Calculated properties

At the PET-OMat-S (machine-learned potential) level, CuZr3Hf2 (P4/mmm) shows a volume of 21.0 Å³/atom.

At the PBEsol level, AgNiCa (Imma) shows a volume of 17.8 Å³/atom.

According to PBEsol, ordered TiPdGe0.5Si0.5 (R3m) has a volume of 16.7 Å³/atom.

At the HSE06 level, YMnSi (P4/nmm) (remark: doubtful) shows a volume of 20.3 Å³/atom.

According to AM05, NbAlO4 (I4_1md) has a volume of 10.4 Å³/atom.

According to r²SCAN-L, beta-cristobalite AlPO4 (F-43m) has a volume of 17.5 Å³/atom. As measured, AlPO4 (P3121) has a volume of 12.89 Å³/atom (diffraction).

According to r2SCAN, HfBaN2 (P4/nmm) has a volume of 17.9 Å³/atom.

According to r2SCAN, K2TeBr4I2 (I4/m) (-3% biaxial strain in the (001) plane) has a volume of 36.0 Å³/atom.

According to MS1, CuScS2 (P-42_1m) has a volume of 17.9 Å³/atom. When CuScS2 (P3m1) is measured, the volume is 18.40 Å³/atom (diffraction).

At the PBEsol level, PtV7 (I4/mmm) shows a volume of 13.1 Å³/atom.

According to r²SCAN-L, GaCu2Pt (P4/mmm) has a volume of 13.4 Å³/atom.

According to rVV10, MoO2Cl2 (Pmc2_1) has a volume of 24.3 Å³/atom.

At the PBEsol level, ordered Cd0.5Hg0.5C2N2Se2 (I-4) shows a volume of 23.3 Å³/atom. As measured, it has a volume of 21.87 Å³/atom (291 K, diffraction).

At the LDA level, I-WCu2S4 shows a volume of 19.6 Å³/atom.

According to PBEsol, Ruddlesden–Popper Ti2Sr3O7 (I4/mmm) (under biaxial strain of +0.8% in the (001) plane) has a volume of 12.9 Å³/atom. When unstrained Ti2Sr3O7 (I4/mmm) is measured, the volume is 12.92 Å³/atom (diffraction).

At the PET-OMat-S+D3(BJ) (machine-learned potential) level, RbK5P2 (P3m1) shows a volume of 34.8 Å³/atom.

At the PET-OMat-S (machine-learned potential) level, YWN3 (Pm) (-1.2% biaxial strain in the (001) plane) shows a volume of 15.3 Å³/atom.

According to r2SCAN, VZn2AcN4 (I-42m) (-2% uniaxial strain parallel to [001]) has a volume of 13.1 Å³/atom.

At the r2SCAN level, CGeSi3 (R3m) shows a volume of 16.5 Å³/atom.

According to PBEsol, CaYPd2 (P4/mmm) has a volume of 21.1 Å³/atom.

According to OFR2, NiCoZrSi2 (I-4m2) (-2% uniaxial strain parallel to [001]) has a volume of 13.3 Å³/atom.

According to GFN1-xTB (tight binding), SnGe4 (R3m) has a volume of 25.9 Å³/atom.

At the PET-OMat-S (machine-learned potential) level, FeCN2 (R-3m) shows a volume of 10.7 Å³/atom. Measurements on FeCN2 (P63/mmc) find a volume of 10.87 Å³/atom (293 K, diffraction).

At the LDA level, PbSnS2 (P-3m1) shows a volume of 24.3 Å³/atom.

At the PBEsol level, PdBa2Se (R-3m) shows a volume of 34.1 Å³/atom.

According to optB88-vdW, RbNa2TaSe4 (I-42m) (at 2 GPa) has a volume of 29.2 Å³/atom.

At the r2SCAN level, Nb3Ta2TiN6 (P3m1) shows a volume of 10.6 Å³/atom.

At the LDA level, InGa3PSb2As (Pmm2) (-3% uniaxial strain along [001]) shows a volume of 25.2 Å³/atom.

At the MS2 level, RhAu7 (Fm-3m) shows a volume of 16.4 Å³/atom.

At the optB86b-vdW level, Lu4CS3 (I4/mmm) shows a volume of 18.3 Å³/atom.

According to r2SCAN, RhFr2F5 (P4/mmm) (under biaxial strain of -3% in the (001) plane) has a volume of 22.0 Å³/atom.

At the PET-OMat-S (machine-learned potential) level, BiLaNa2S4 (P2/m) (+1% uniaxial strain parallel to [100]) shows a volume of 25.3 Å³/atom.